Computed values

Within DFT (r2SCAN), MoNb [#221] is found to have a volume of 16.7 Å³/atom.

Within MACE-MPA-0 (machine-learned potential), rock-salt LaTe [Fm-3m] (at 3 GPa) is found to have a volume of 32.5 Å³/atom. Measurements on LaTe (Fm-3m) at ambient pressure find a volume of 33.22 Å³/atom (diffraction).